With PET-OMat-S (machine-learned potential), we obtain for K2GeBr6 (#14) an incompressibility of 8 GPa.

Calculations on hcp Al (P63/mmc) (+1% biaxial strain in the (0001) plane) with r2SCAN meta-GGA yield a softest optical mode frequency at q = 0 (negative if unstable) of 162.5 cm⁻¹.

Calculations on Mo2S3Te (#156) (P3m1 atomic arrangement with 14% mixed pairs) with rev-vdW-DF2 yield a calculated energy band gap of 0.29 eV.

With SevenNet-l3i5 (machine-learned potential), we obtain for β-cuprous bromide a G_VRH of 9.73 GPa, a Young's modulus (Voigt–Reuss–Hill average) of 27.27 GPa, an elastic tensor component C11 of 59.59 GPa, an elastic tensor component C12 of 42.56 GPa, an elastic tensor component C13 of 35.53 GPa and an elastic tensor component C33 of 68.00 GPa.

Calculations on Hg2SSe (#166) (constrained to the Pb2SSe lattice) with DFT (PBE) yield an avg. NN distance rNN of 3.038 angstrom and a ⟨dNN⟩ (Hg site, 6-fold coordination) of 3.056 angstrom.

With DFT (PBE), we obtain for a two-dimensional structure of molybdenum(IV) telluride (MoTe2) (ε_biax = +2.4% in plane) a valence band maximum below the vacuum level of 5.00 eV.

Calculations on bcc tantalum metal with r2SCAN meta-GGA yield a DOS near EF (about ±0.2 eV) of 1.266 states/eV per atom and an average electron speed at the Fermi level of 6.123 10⁵ m/s.

With DFT (PBE), we obtain for TaNiAl2 (#139) a DOS near EF (about ±0.2 eV) of 0.834 states/eV per atom and an average electron speed at the Fermi level of 2.648 10⁵ m/s.

With PET-OMat-S (machine-learned potential), we obtain for YAlB2N4 (#156) (remark: without LO-TO splitting) a highest phonon wavenumber at q = 0 (without LO–TO splitting) of 1165 cm⁻¹.

Calculations on HfTi3O8 (#12) (ε_biax = +1.2% in the (001) plane) with DFT (PBEsol) yield an atomic volume of 10.9 Å^3/atom.

Calculations on In4Se3S (#221) (uniaxially strained by +3% along [111], zero transverse strain) with PET-OMat-S (machine-learned potential) (remark: without LO-TO splitting) yield a highest phonon wavenumber at q = 0 (without LO–TO splitting) of 120 cm⁻¹.

With HSE06@PBE, we obtain for wurtzite boron nitride (ε_biax = +1.6% in the (11-20) plane) a calculated energy band gap of 6.52 eV. In experiments on unstrained BN (phase not stated), the band gap is 6.0 eV.

With MACE-MPA-0 (machine-learned potential), we obtain for CaGdCuO4 (I4mm) a G_VRH of 64.77 GPa, a Young's modulus (Voigt–Reuss–Hill average) of 170.1 GPa, an elastic tensor component C11 of 244.3 GPa, an elastic tensor component C12 of 62.85 GPa, an elastic tensor component C13 of 130.9 GPa and an elastic tensor component C33 of 244.5 GPa.

With rigid-ion Morse (force field), we obtain for Mg2TiGeO6 (#146) an elastic tensor component C44 of 59.88 GPa, a Poisson's ratio (Hill) of 0.292, a longitudinal wave velocity of the polycrystalline aggregate of 8.190 km/s, an aggregate shear-wave velocity VS of 4.437 km/s and a Debye temperature (elastic) of 678.8 K.

Calculations on HgZnSSe (#160) (under 4 GPa) with PBEsol0 yield a calculated direct band gap of 1.295 eV.

Calculations on Pb2ZrHfO6 (#225) with r2SCAN meta-GGA yield an average electron effective mass of 0.29 m_0.

With PBE+D3(BJ), we obtain for TiPb2S6 (#164) (remark: doubtful: the gap is so narrow that the bands may be crossed or inverted) a calculated direct band gap of 0.327 eV.

With DFT (PBE), we obtain for SnGeSb4Te8 (Cm) a smallest first-neighbour distance of tin of 2.908 angstrom and a longest Sn–neighbour distance in the first coordination sphere of 3.522 angstrom.

Calculations on ZrTiSi2 (#59) (under 8 GPa) with DFT (PBEsol) yield a unit cell dimension a of 3.629 angstrom, a b-axis length of 7.338 angstrom, a c-axis length of 4.602 angstrom, a crystal density of 5.292 g/cm3, an avg. NN distance rNN of 2.571 angstrom and a smallest first-neighbour distance of zirconium of 2.694 angstrom.

Calculations on Be3Cd4SeTe6 (Cm) with DFT (PBEsol) yield a crystal density of 5.678 g/cm3, an avg. NN distance rNN of 2.512 angstrom, a unit cell dimension a of 14.16 angstrom, a b-axis length of 4.237 angstrom, a c-axis length of 12.96 angstrom and a β angle of the conventional unit cell of 96.47 deg.

Calculations on TbCo6Si6 (P6/mmm) with DFT (PBE) yield an atomic volume of 12.4 Å^3/atom.

Calculations on zinc-blende SrO (F-43m) with rigid-ion Morse (force field) yield an atomic volume of 23.2 Å^3/atom. Measurements on SrO (Fm-3m) find a volume of 14.99 Å³/atom (diffraction).

Calculations on CsCl-type ScAl (under biaxial strain of +2.4% in the (001) plane, other dimensions fixed) with r2SCAN meta-GGA yield a DOS near EF (about ±0.2 eV) of 0.412 states/eV per atom, an average electron speed at the Fermi level of 4.992 10⁵ m/s, a total energy per atom referenced to zero strain of 10.96 meV/atom and a ⟨σ∥⟩ (tension positive) of 3.656 GPa.

Calculations on CsRbSnBr3I3 (#5) with DFT (PBEsol) yield a calculated energy band gap of 0.62 eV.

Calculations on IrCu (#65) (constrained to the CoCu lattice) with DFT (PBEsol) yield an avg. NN distance rNN of 2.409 angstrom and a ⟨dNN⟩ (Ir site, 14-fold coordination) of 2.598 angstrom.

With DFT (PBEsol), we obtain for Ba2Sn3 (Immm) a DOS near EF (about ±0.2 eV) of 0.567 states/eV per atom.

With r2SCAN meta-GGA, we obtain for half-Heusler ZrPtSn (remark: without LO-TO splitting) a highest phonon wavenumber at q = 0 (without LO–TO splitting) of 191 cm⁻¹.

With RPBE, we obtain for WMo2N3 (P-6m2) (remark: doubtful: it includes the strain energy of another functional's geometry) a formation enthalpy of -0.15 eV atom⁻¹.

With DFT (PBE), we obtain for InGaAl2S6 (#146) an atomic volume of 19.1 Å^3/atom.

Calculations on GaAlN2 (#156) (P3m1 atomic arrangement with 50% mixed pairs) with DFT (PBE) yield a ΔE relative to the P3m1 ordered structure (17% unlike pairs) of 1.641 meV/atom.

With DFT (PBE), we obtain for a two-dimensional structure of SnPtSe4 a valence band maximum below the vacuum level of 5.51 eV.

Calculations on GaAlNP (#160) (under 5 GPa) with DFT (PBEsol) yield a calculated energy band gap of 0.00 eV.